DFT results

[MACE-MPA-0 (machine-learned potential)] VSiC2 [P3m1]: volume = 11.1 Å³/atom
[PBEsol] Zr2S3 [C2/m], -2.25% uniaxial strain along [100]: volume = 19.5 Å³/atom
[PBEsol] Ba3NaMg4 [P4/mmm]: volume = 36.5 Å³/atom
[PBEsol] CoNi3 intermetallic [Pmmn]: volume = 10.4 Å³/atom
[WC] Ag2CuIn intermetallic [P3m1], under 4 GPa pressure: volume = 16.6 Å³/atom
[LDA] uranium palladium antimonide UPdSb [P6_3/mmc] (remark: doubtful: this method may have relaxed the cell to another structure than the given one): volume = 19.4 Å³/atom
[PET-OMat-S (machine-learned potential)] Co3Pt4Cu5 intermetallic [P3m1], [11-20] axis strained uniaxially by -1.5%: volume = 13.1 Å³/atom
[PET-OMat-S (machine-learned potential)] titanium niobium carbide TiNb5C3 [R3]: volume = 14.1 Å³/atom
[r2SCAN] SrAl6Zn4 intermetallic [P-6m2]: volume = 17.8 Å³/atom
[PBEsol] W4Ir2PtAg intermetallic [Pmm2]: volume = 15.0 Å³/atom
[r2SCAN] Ca2Au4GaGe3 [P-4m2], at 8 GPa: volume = 18.8 Å³/atom
[PBEsol] AuAgCu2In2 intermetallic [P3m1]: volume = 16.5 Å³/atom
[TM] Si-III, [110] axis strained uniaxially by +3%: volume = 18.0 Å³/atom; vs measured: unstrained Si (Ia-3): volume = 18.26 Å³/atom (diffraction)
[PBEsol] Fe6GaAl [P4/mmm]: volume = 11.7 Å³/atom
[HSE06+D3] CH7P7O4 [Pc], (100) biaxial strain, ε = +1%: volume = 15.0 Å³/atom
[r2SCAN] iridium gallium oxide IrGa2O6 [Pnnm], [100] axis strained uniaxially by -1%: volume = 10.7 Å³/atom
[PBEsol+D3(BJ)] α-quartz GeO2: volume = 13.2 Å³/atom; vs measured: volume = 13.54 Å³/atom (298 K, diffraction)
[LDA] iron aluminum germanide Fe3Al2Ge [P-3m1]: volume = 11.0 Å³/atom
[LDA] magnesium mercury zinc sulfide MgHgZnS3 [P3m1]: volume = 22.0 Å³/atom
[r2SCAN] MnNiN2 [I-42d]: volume = 9.7 Å³/atom
[r2SCAN] yttrium nickel antimonide YNiSb [F-43m]: volume = 21.2 Å³/atom; vs measured: volume = 20.96 Å³/atom (diffraction)
[PBEsol] AlIrNiGa intermetallic [F-43m]: volume = 13.0 Å³/atom
[PBEsol] hafnium tantalum nitride HfTa2N [Cmc2_1]: volume = 15.1 Å³/atom
[r2SCAN] ordered Hf0.25Zr0.25Ti0.5Si2 [Pm]: volume = 15.4 Å³/atom